Simulation summary

HSE06 run on H1 Hg10 O18 Tc1 Zn6 (space group P1) finished: theoretical band gap = 0.00 eV
r²SCAN+rVV10 run on La4 Pb6 S22 Sr2 V5 (space group P-1) finished: largest atomic moment = 1.54 μB, magnetisation = 0.00 T, lead of parallel spins over the best other order = -3 meV per magnetic atom
r²SCAN+rVV10 run on (1 1 0) Al1 Li1 Pt2 surface (space group Fm-3m) finished: work function = 4.52 eV
r2SCAN run on B1 La1 O3 (space group Pnma), V_O[0] center, oxygen chemical potential at its upper limit finished: formation energy = 6.38 eV
HSE06 run on Ag1 Cu3 O4 (space group P2/m) (remark: the magnetic order is undecided) finished: net magnetic moment = 0.00 μB/atom
PBEsol run on C3 Re4 W1 (space group P-6m2) finished: density = 18.01 g/cm³, energy above competing phases = 13 meV/atom, states at Fermi level = 0.22 per eV per atom
r²SCAN+U+rVV10 run on Cu2 O12 Si4 Ti1 (space group C2/m) finished: bulk modulus = 60 GPa
HSE06 run on As3 S4 W2 (space group P312) finished: theoretical least direct gap = 1.95 eV, theoretical band gap with spin-orbit coupling = 1.10 eV
r2SCAN run on Ra1 Se4 Y2 (space group Pnma) finished: formation energy = -2.28 eV/atom
r2SCAN run on RbHf4N5 (space group R-3m) finished: bulk modulus = 178 GPa
r2SCAN run on Be2 Mg1 O4 Zn1 (space group Pc) finished: net magnetic moment = 0.00 μB/atom
r2SCAN run on Hg3 O12 Ru4 Sr1 (space group C2/m) finished: formation energy = -1.13 eV/atom
r²SCAN+rVV10 run on (10-10) ordered GeTe0.5Se0.5 surface (space group P63mc) finished: surface energy = 0.40 J/m2
r²SCAN+rVV10 run on SnTa2SeS4 (space group P21/c) finished: largest atomic moment = 0.28 μB, magnetisation = 0.00 T, size of the spin polarisation at Fermi level = 0.00 %, lead of parallel spins over the best other order = -14 meV per magnetic atom
r2SCAN run on Cu2 Li1 O4 (space group Fd-3m) finished: density = 4.85 g/cm³, energy above competing phases = 101 meV/atom, cohesive energy = 3.82 eV/atom, states at Fermi level = 0.46 per eV per atom
r2SCAN run on NaSr4GdYAl(BO3)6 (space group P1) (remark: the magnetic order is undecided) finished: net magnetic moment = 0.22 μB/atom
r²SCAN+rVV10 run on (0 0 1) Br2 O1 Pr2 surface (space group P-4m2) (remark: 4f levels left out) finished: ionization energy = 3.79 eV
r2SCAN run on Al2SiB2 (space group P63mc) finished: density = 2.73 g/cm³, cohesive energy = 4.87 eV/atom
r2SCAN run on KNaRh2Sn5 (space group I4/mcm), face: (0 0 1) finished: mean surface energy of the equilibrium shape = 0.50 J/m², flatness of the equilibrium shape = 1, elongation of the equilibrium shape = 1.04, sphericity of the equilibrium shape = 0.95, formation energy of a 5 nm particle = -0.218 eV per atom, share of the equilibrium shape on {001} = 15 %
HSE06 run on Bi1 Ga1 S3 (space group Ama2) finished: theoretical least direct gap = 2.51 eV, theoretical band gap with spin-orbit coupling = 1.95 eV
r2SCAN run on AcAlP2 (space group Pnma) finished: volume = 24.2 Å³/atom
r²SCAN+D4 run on (0001) Br1 C3 Nb8 P5 S1 Ta1 surface (space group P3m1) finished: surface energy = 0.26 J/m2
HSE06 run on O6 Sb2 Zn1 (space group P42/mnm) finished: theoretical band gap = 2.77 eV; vs observed: band gap = 3.31 eV (single crystal, 295 K, UV-vis absorption edge)
r2SCAN run on Ge2 Li1 P1 S1 Zr2 (space group P4/nmm) finished: net magnetic moment = 0.00 μB/atom
r²SCAN+rVV10 run on Br2 Cs4 Pd1 Te2 (space group Cmmm) finished: bulk modulus = 20 GPa
r2SCAN run on As1 Cu1 Se1 (space group Pbcn) finished: net magnetic moment = 0.00 μB/atom
r2SCAN run on Os2 Re2 Y1 Zr1 (space group Cmc21) finished: energy above competing phases = 6 meV/atom, states at Fermi level = 0.63 per eV per atom
the study of a defect (r²SCAN+rVV10, against HSE06's band edges) run on MgBe31C16 (space group I-43m), interstitial H finished: defect's formation energy in mid-gap, under the growth that favours it = 2.84 eV
Pollmann-Büttner model on r²SCAN, with the ions' screening run on Cu1 Mg31 N32 Nb1 Ti7 (space group P1) finished: binding energy of the direct exciton with the ions' screening = 0.0561 eV, radius of the direct exciton with the ions' screening = 9.6 Å
r2SCAN run on (0001) Ni23 Y6 surface (space group R3m) finished: surface energy = 1.59 J/m2
r2SCAN run on FeCr7N8 (space group P2/m), neutral N vacancy, N-rich finished: formation energy = 0.83 eV
r²SCAN+rVV10 run on EuAg15CdIn15Se16S16 (space group P1) finished: formation energy = -0.57 eV/atom